Computed values

We ran BEEF-vdW on a substitutional Nb impurity at the Mo site in molybdenum silver chloride (MoAgCl6) [R-3] (1 in 4) (remark: doubtful: it includes the strain energy of another functional's geometry) and found that its energy of substitution is -2.71 eV.
When the (110) surface plane of hafnium titanium selenide (HfTiSe4) [Imma] (12.9 Å film) is calculated with GAM, the electron affinity χ is 5.18 eV.
We ran r²SCAN on Ru2NiCuAl4 intermetallic [I4mm] and found that its electronic DOS in a window of about ±0.2 eV centered on the Fermi energy is 0.335 states/eV per atom.
When a neutral Ir-on-Mn antisite defect in Hf3MnIr2 intermetallic [P4/mmm] (24-atom cell, from the pure elements) is calculated with r²SCAN (remark: doubtful), the ΔEf is -1.26 eV.
We ran HSE12 on the (110) surface of Sb6S2Te7 [C2/m] (8.2 Å film) and found that its calculated band gap is 1.20 eV.
When MgO2 (Pa-3) is measured, the optical gap is 4.41 eV (nanostructure, UV-Vis absorption). We ran r2SCAN+rVV10 on a substitutional Be impurity at the Mg site in pyrite-type magnesium peroxide (1 in 16) and found that its calculated largest energy gap near the Fermi level is 4.833 eV and its calculated electronic gap between occupied and empty levels is 4.833 eV.
When Ga3BP4 [Amm2] is calculated with HSE, the calculated band gap is 1.52 eV.
We ran HSE on the (010) surface plane of barium copper hafnium selenide (BaCu2HfSe4) [I222] (11.5 Å film) and found that its surface energy is 0.12 J/m^2.
When the (10-11) surface plane of Nb2Co3Zn2 intermetallic [R-3m] (10.7 Å film) is calculated with r2SCAN+rVV10, the E_vac − EF is 3.63 eV.
We ran PBEsol+D3(BJ) on a neutral Bi vacancy (next to 2 Se and 4 Te) in a sheet of Bi4Sb2SeTe8 (30-atom cell) (remark: doubtful: the cell, or its vacuum, may be too small for this result) and found that its E_vac − EF is 5.30 eV.
When Sc4Ru3Ga [R-3m] is calculated with HSE, the calculated band gap is 0.00 eV.
When a neutral Mo vacancy (site 2 of 8) in WMo9Ge4Si2 [P1] (32-atom cell) is calculated with r²SCAN, the average outward displacement of the defect's nearest neighbors is -0.045 Å and the maximum host-atom displacement is 0.231 Å.
We ran v2-sregTM on the (101) surface plane of RuIr5Ga4 intermetallic [P4/mmm] (11.2 Å film) and found that its E_vac − EF is 4.54 eV.
We ran r2SCAN+SOC on Ti3MoZn2 intermetallic [Cmmm] and found that its electronic DOS in a window of about ±0.4 eV centered on the Fermi energy is 0.826 states/eV per atom.
We ran r²SCAN on the (110) surface of Ti3Rh2Pd [P4/mmm] (4.1 Å film) and found that its surface energy is 1.90 J/m^2.
When a substitutional Cu impurity at the Pd site in Ir2PdZn4 intermetallic [I4/mmm] (1 in 4) is calculated with GGA-PBEsol, the electronic DOS in a window of about ±0.4 eV centered on the Fermi energy is 0.272 states/eV per atom.
We ran GGA-PBEsol on a (10-10) thin film of Na3Ba3As2Bi (about 7 Å thick (on the ordered crystal's own axes), with Ca for the outermost Ba) and found that its calculated lowest direct band-gap energy E_dir is 0.189 eV.
When a substitutional Cr impurity at the Ta site in anti-CdI2-type tantalum hemicarbide (1 in 18) is calculated with HSE (remark: doubtful: it includes the strain energy of another functional's geometry), the energy of substitution is 3.13 eV.
We ran vdW-DF-cx on MnFe3Co2 intermetallic [Cmmm] and found that its electronic DOS in a window of about ±0.2 eV centered on the Fermi energy is 0.808 states/eV per atom, its spin polarization around the Fermi energy is 35.57 % and its maximum atom-resolved spin moment is 2.661 μB.
We ran HSE on the (110) surface of Co2PtNi2Al5 [P4/mmm] (8.0 Å film) and found that its calculated band gap is 0.00 eV.
When the (110) surface of Ir5CoAl4 [P4/mmm] (6.3 Å film) is calculated with r²SCAN, the electronic DOS in a window of about ±0.2 eV centered on the Fermi energy is 0.549 states/eV per atom, the spin polarization around the Fermi energy is -2.47 % and the maximum atom-resolved spin moment is 2.260 μB.
We ran HSE on Li12Nb4PO13 [P1] (remark: doubtful) and found that its calculated largest energy gap near the Fermi level is 0.753 eV.
When Sr2Pt4Zn3Ga intermetallic [P-4m2] is calculated with GGA-PBEsol, the electronic DOS in a window of about ±0.4 eV centered on the Fermi energy is 0.334 states/eV per atom.
When the (0001) surface plane of Cu2Sn3 intermetallic [R-3c] (5.2 Å film) is calculated with HSE, the electronic DOS in a window of about ±0.2 eV centered on the Fermi energy is 0.339 states/eV per atom.
We ran PBEsol+D3(BJ) on an ultrathin sheet of BiSb3Se4Te2 [Cm] (3 layers) (remark: doubtful) and found that its valence band maximum below the vacuum level is 5.48 eV.
We ran PET-MAD-S 1.6 (machine-learned potential) on the (100) surface plane of thallium trifluoride (TlF3) [Pnma] (8.8 Å film) and found that its surface energy is 0.95 J/m^2.
We ran HISS on the (101) surface plane of Zr3PdZn2 intermetallic [P4/mmm] (12.5 Å film) and found that its calculated band gap is 0.00 eV.
We ran r²SCAN on In substituting for Hg in Cu2HgGeSe2Te2 [C2] (1 in 4) and found that its lattice parameter a is 12.98 Å, its lattice constant b is 6.010 Å, its unit cell dimension c is 5.997 Å, its average of the 4 shortest interatomic distances from the doping site is 2.747 Å and its per-atom volume change ΔV/V0 is 0.933 %.
We ran r²SCAN on V2Pd3Au3 intermetallic [Fmmm] and found that its calculated band gap is 0.00 eV.
We ran r2SCAN+D3(BJ) on barium lead oxide (BaPbO2) [Pmc21] and found that its ΔEf is -2.12 eV per atom.
We ran HSE on the (100) surface plane of SrCo2Ga5 intermetallic [Immm] (7.9 Å film) (remark: doubtful: it includes the strain energy of another functional's geometry) and found that its surface energy is 1.26 J/m^2.
We ran HSE on barium copper silicide (Ba3Cu2Si4) [C2/m] (remark: doubtful: it includes the strain energy of another functional's geometry) and found that its ΔEf is -0.37 eV per atom.